Q: What does HSE give for a (010)-oriented Ti₂NbAl₃ surface (Cmmm, orthorhombic) (11.9-Å-thick slab)?
A: The calculated band gap is 0.00 eV.

Task: estimate the HISS result for a (112̄0)-oriented FrYO₂ surface (P6₃/mmc, hexagonal) (7.1-Å-thick slab).
Answer: calculated band gap 3.38 eV

Q: What does HSE give for a (110)-oriented RbSb₂ surface (C2/m, monoclinic) (8.0-Å-thick slab)?
A: The calculated band gap is 1.03 eV.

Q: What does HISS give for a (001)-oriented Cu₂HfSSe₂ surface (C2/m, monoclinic) (13.3-Å-thick slab)?
A: The calculated band gap is 1.76 eV.

Task: estimate the rVV10 result for AsP (P2/m, monoclinic).
Answer: calculated band gap 0.00 eV
Experiment gives P0.5As0.5 (alloy, Cmce) a band gap of 0.26 eV (absorption edge from polarised infrared reflection).

Task: estimate the WC result for a (100)-oriented TiVC surface (I4̄m2, tetragonal) (4.1-Å-thick slab).
Answer: calculated band gap 0.00 eV

Q: What does r²SCAN+D3(BJ) give for RaGa₂Br₆ (R3, rhombohedral)?
A: The calculated band gap is 3.62 eV.

Q: What does HSE give for a (010)-oriented SnSeTe surface (Pnma, orthorhombic) (8.1-Å-thick slab)?
A: The calculated band gap is 0.86 eV.

Task: estimate the rVV10 result for MgZrPd2 (Fm-3m).
Answer: calculated band gap 0.00 eV

Task: estimate the HSE result for a (112̄0)-oriented Mg₂Pd₃Sn₃ surface (P6₃/mcm, hexagonal) (7.9-Å-thick slab).
Answer: calculated band gap 0.00 eV

Q: What does HSE give for a (010)-oriented Ca₂Mg₃Au₂Ga surface (Cm, monoclinic) (8.7-Å-thick slab)?
A: The calculated band gap is 0.00 eV.

Task: estimate the HSE12 result for a (010)-oriented Ba₂GeNAs surface (P2₁/m, monoclinic) (8.4-Å-thick slab).
Answer: calculated band gap 1.02 eV

Q: What does HSE give for a (101)-oriented LaPd₄Sn₂ surface (I4/mcm, tetragonal) (8.8-Å-thick slab)?
A: The calculated band gap is 0.00 eV.

Task: estimate the HSE03 result for the (001) surface of Ta10W (C2/m) (18.5 Å film).
Answer: calculated band gap 0.00 eV

Q: What does HSE give for a (110) thin film of Zr₃Ag₅ (thickness ~7 Å, Zn replacing the outermost Ag atoms)?
A: The calculated band gap is 0.00 eV.

Task: estimate the HSEsol result for a (101)-oriented Rb₂PoCl₆ surface (I4/m, tetragonal) (11.9-Å-thick slab).
Answer: calculated band gap 4.32 eV